compound & space group & case & functional & result & experiment \\
\hline
AsMgRb & No. 129 & - & HSEsol & E$_{f}$ -0.8 eV/atom & - \\
AuBBaO$_{3}$ & No. 12 & - & DFT-r2SCAN & atomic volume 18 Å³/atom & - \\
AlMnO$_{6}$Sb$_{2}$ & No. 2 & - & r2SCAN+rVV10 & atomic volume 14 Å³/atom & - \\
KS$_{4}$TiY & No. 51 & - & r2SCAN+rVV10 & atomic volume 26 Å³/atom & - \\
AlPd$_{8}$ & No. 139 & - & DFT-PBE & density 10.74 g cm⁻³; cohesion energy 3.98 eV/atom; total density of states (TDOS) at E$_{F}$ 1.27 per eV per atom & - \\
spinel MnFe2O4 & Fd-3m & start: r²SCAN & DFT (r2SCAN) & band gap of the r2SCAN starting point for G0W0 0.13 eV & - \\
V2O3 & P-1 & - & r2SCAN+U & density 4.79 g cm⁻³; energy relative to competing phases 22 meV atom⁻¹ & V2O3 (corundum, R-3c): density 4.87 g/cm³ (given as specific gravity) \\
AuNbTa$_{2}$ & No. 40 & - & DFT-r2SCAN & density 15.29 g cm⁻³; energy relative to competing phases 42 meV atom⁻¹; cohesion energy 6.53 eV/atom; total density of states (TDOS) at E$_{F}$ 1.66 per eV per atom & - \\
CrLiO$_{6}$Ti$_{2}$ & No. 146 & - & DFT-r2SCAN & atomic volume 10 Å³/atom & - \\
EuPO2N & Cmc21 & - & r2SCAN+rVV10 & net magnetic moment μ 1.4 μB per atom & - \\
Cu$_{2}$RbSe$_{4}$Ta & No. 40 & - & DFT-r2SCAN & atomic volume 27 Å³/atom & volume 26.66 Å³/atom (diffraction) \\
LaCr2Ge2 & I4/mmm & - & DFT-PBE & E$_{f}$ -0.4 eV/atom & - \\